Computed values

formula, space group, case, theory, remark, result, measured
FePt6Ni, "P4/mmm, #123", -1% biaxial strain in the (001) plane, SevenNet-l3i5 (machine-learned potential), -, E_strained − E_unstrained 2.530 meV per atom; mean in-plane stress (negative in compression) -2.867 GPa, -
ruthenium(VIII) oxide, "C2/c, #15", at 6 GPa, r2SCAN+D3(BJ), -, a-axis lattice constant 8.634 Å; unit-cell edge length b 4.025 Å; c-axis lattice parameter 7.779 Å; density 4.540 g/cm^3; average nearest-neighbour interatomic distance 1.685 Å; minimum distance from O to its nearest neighbors 1.684 Å, "RuO4 (monoclinic, C2/c) at ambient pressure: density 3.29 g/cm³ (relative density)"
MnAu4CuGa2, "P4/mmm, #123", -, SCAN, not the ground state, density of states within about 0.2 eV of the Fermi energy 0.285 states/eV per atom; spin polarization near EF -4.99 %; maximum local spin moment 4.043 Bohr magnetons, -
CdHgZn2S4, "I-42m, #121", -1% uniaxial strain along [001], BLYP, -, calculated band-gap energy 0.97 eV, -
SrMnWO6, "P312, #149", -, vdW-DF-C09, doubtful, average electron effective mass 5.39 m₀, -
Fe4Pt4Ni, I4/mmm, at 16 GPa, HSE12, -, net magnetic moment μ 1.74 μ_B/atom, -
lanthanum cobalt oxide, "Imma, #74", -, r2SCAN, -, net magnetic moment μ 0.40 μ_B/atom, LaCoO3 (phase not stated): saturation moment per atom 0.14 μB (epitaxial film under tensile strain)
beta-tridymite silicon dioxide, -, +0.75% shear strain between [11-20] and [0001], B1WC, -, "calculated direct gap Eg,dir 7.208 eV", "unstrained SiO2 (P42/mnm): optical gap 8.75 eV (single crystal, 290 K, optical absorption threshold)"
Ti5In11, "P4mm, #99", -, OFR2, -, density of states within about 0.4 eV of the Fermi energy 0.531 states/eV per atom, -
Au8Zn2In, C2/m, -, MACE-MPA-0 (machine-learned potential), without LO-TO splitting, highest phonon wavenumber at q = 0 (without LO–TO splitting) 148 1/cm, -
RuPN, "P21/c, #14", -, PBEsol, -, calculated band-gap energy 0.00 eV, -
Mg4Mo3WN8, Imm2, -1% biaxial strain in the (001) plane, GW (G0W0@r2SCAN), -, "calculated direct gap Eg,dir 2.139 eV", -
La2Sc3LuO9, "P3m1, #156", -, r2SCAN, -, calculated band-gap energy 3.73 eV, -
Hf3Ti3S2Se10, Cm, -, rev-vdW-DF2, -, calculated band-gap energy 0.00 eV, -
orthorhombic bismuth nickel oxide, -, -, PBEsol, -, density of states within about 0.4 eV of the Fermi energy 0.487 states/eV per atom, -
Be2Cd3S4Te, R3m, -, PET-OMat-S (machine-learned potential), -, VRH shear modulus G 19.26 GPa; aggregate Young's modulus Y (VRH) 51.87 GPa; elastic constant C11 76.30 GPa; elastic constant C12 45.09 GPa; elastic constant C13 37.70 GPa; elastic constant C33 118.6 GPa, -
In7AlP8, Amm2, -, LDA, -, "calculated direct gap Eg,dir 0.628 eV", -
Pt2S2SeTe, "P1, #1", Cm order with 54% unlike pairs, r2SCAN+rVV10, -, density of states within about 0.4 eV of the Fermi energy 0.254 states/eV per atom, -
scandium orthoniobate, "C2/c, #15", -, SevenNet-0 (machine-learned potential), -, wavenumber of the lowest-lying optical phonon at the Brillouin zone centre (negative if imaginary) 99.09 1/cm, -
InGa6As7, R3m, -, HSE06, -, a-axis lattice constant 4.052 Å; c-axis lattice parameter 69.63 Å; density 5.321 g/cm^3; average nearest-neighbour interatomic distance 2.465 Å; minimum distance from As to its nearest neighbors 2.445 Å; maximum distance from As to its first-shell neighbors 2.632 Å, -
Ti2MnFeNi2Al2, "P-4m2, #115", -, PBEsol+DMFT, -, largest paramagnetic-state d-shell local moment at long times 0.476 Bohr magnetons; largest instantaneous d-electron local moment 1.791 Bohr magnetons; mass enhancement m*/m 1.489, -
LaCe2Fe3Ge9, "Fmm2, #42", -, HSE06, -, calculated band-gap energy 0.00 eV, -
Mg2ZrAu, "I4/mmm, #139", -, r2SCAN, -, formation enthalpy -0.33 eV atom⁻¹, -
TaNbPd4, Cmmm, +2% biaxial strain in the (001) plane, MACE-MPA-0 (machine-learned potential), -, volume 16.8 Å³ per atom, -
Sc5OsPd4, P4/mmm, -, AM05, -, formation enthalpy -0.79 eV atom⁻¹, -
CeAg3Bi2, P-3m1, -, PBEsol, -, density 10.40 g/cm^3; average nearest-neighbour interatomic distance 2.937 Å; a-axis lattice constant 4.718 Å; c-axis lattice parameter 7.303 Å; Bi-site bond length averaged over the 10 nearest neighbours 3.134 Å, -
Ti2ZrSe5Te, P3m1, "+3% biaxial strain in the (0001) plane, other dimensions held", r2SCAN+rVV10, -, E_strained − E_unstrained 16.45 meV per atom; mean in-plane stress (negative in compression) 3.638 GPa, -
K2CdCl2Br2, "I4/mmm, #139", -, r2SCAN, -, average electron effective mass 0.47 m₀, -
MgLu2SiO6, "R-3, #148", -, r2SCAN, -, bulk modulus B0 167 GPa, -
Hf4InGaC2, R-3m, -, PBEsol, -, density of states within about 0.2 eV of the Fermi energy 0.262 states/eV per atom, -
MnSnGe, "I4mm, #107", spins up-up-down-down, LDA, -, density of states within about 0.4 eV of the Fermi energy 0.791 states/eV per atom; maximum local spin moment 1.203 Bohr magnetons, -
neon, "Im-3m, #229", +1% biaxial strain in the (001) plane, LDA, -, volume 14.0 Å³ per atom, -